Simulation summary

Experiment gives Dy2S3 (Pnma) a band gap of 1.77 eV (orthorhombic). alpha-dysprosium(III) sulfide (at the r²SCAN equilibrium geometry) was studied in DFT-HSE06 (remark: 4f levels left out), where its calculated VBM–CBM gap equals 1.5 eV.
Within RPBE, monoclinic GaTe [C2/m] (remark: it relaxed far from the starting structure; the highest of several in any direction) is found to have an ω_LO(q → 0) of 255 cm⁻¹.
Within vdW-DF3-opt2, Pd2In3 [P-3m1] is found to have a volume per atom of 20 Å³/atom.
Within rVV10, Ni3S2 (trinickel disulfide) [R32] is found to have a sound velocity, longitudinal of 5.76 km s⁻¹, a S-wave velocity V_S of 3.00 km s⁻¹ and a θ_D of 416 K.
When PbVO2(SeO3)F (orthorhombic) is measured, the band gap is 2.69 eV. PbVO2(SeO3)F [Pbca] (on the r2SCAN structure) was studied in CAM-B3LYP, where its calculated VBM–CBM gap equals 7.1 eV.
Within DFT-r2SCAN, SnGeS3 [P21/c] is found to have an E_f of -0.4 eV per atom.
Experiment gives GaAs (F-43m) a refractive index of 3.4 (zincblende, 300 K). GaAs (gallium(III) arsenide) was studied in PBE+D3 (remark: of the electrons alone, at long wavelengths), where its refractive index n equals 3.74 and its birefringence equals 0.000.
In experiments on La3Te4 (I-43d), a = 9.626 Å (cubic Th3P4 type, 300 K, powder XRD Rietveld). Th3P4-type La3Te4 was studied in r2SCAN+rVV10, where its cell parameter a equals 9.658 Å.